Computed values

Bi3S4 (bismuth sulfide) (C2/m) by rev-vdW-DF2 → mean atomic volume 26.2 Å³ per atom
cubic CaGeO3 perovskite (Pm-3m) by AFQMC → E_coh 5.291 eV atom⁻¹
C14 TaCo2 (P63/mmc) by HSE06 → DOS within ~0.4 eV of EF 0.436 states/eV per atom, spin polarisation in the vicinity of the Fermi level 8.33 %, highest spin moment of any atom 2.211 μB
CuAgGa4As2Te4 (C222) by PBEsol (remark: doubtful: it relaxed to a cell whose proportions differ from the given one's by over 8%) → Hill-averaged shear modulus GH 24.73 GPa, E_Hill 64.93 GPa, highest Γ-point phonon frequency of the simulation cell 248.6 cm^-1, mixing enthalpy with respect to I-4m2 CuGa2AsTe2 and I-4m2 AgGa2AsTe2 4.288 meV atom⁻¹, Poisson's ratio (Voigt–Reuss–Hill average) 0.313, longitudinal sound velocity vl (polycrystalline) 3.956 km s⁻¹
Sc5PS4(010) slab (Immm), 10.3 Å thick film by HSE06 (remark: doubtful: it includes the strain energy of another functional's geometry) → surface energy γ 0.64 J/m2
Au2Ag3 intermetallic (C2/m) by PBEsol → ΔHf -0.05 eV atom⁻¹
HfTi3C2 (hafnium titanium carbide) (P-3m1) by HSE06 → DOS within ~0.4 eV of EF 0.522 states/eV per atom
M-YTaO4, palladium incorporated on the tantalum sublattice (Pd_Ta), sublattice concentration 1/4 by HISS → calculated widest DOS gap near the Fermi level EF 2.026 eV, calculated occupied-unoccupied gap 1.471 eV, cell spin magnetic moment 1 μB, highest spin moment of any atom 0.300 μB; vs observed: undoped YTaO4 (C2/c): band gap = 5.0 eV (transmittance)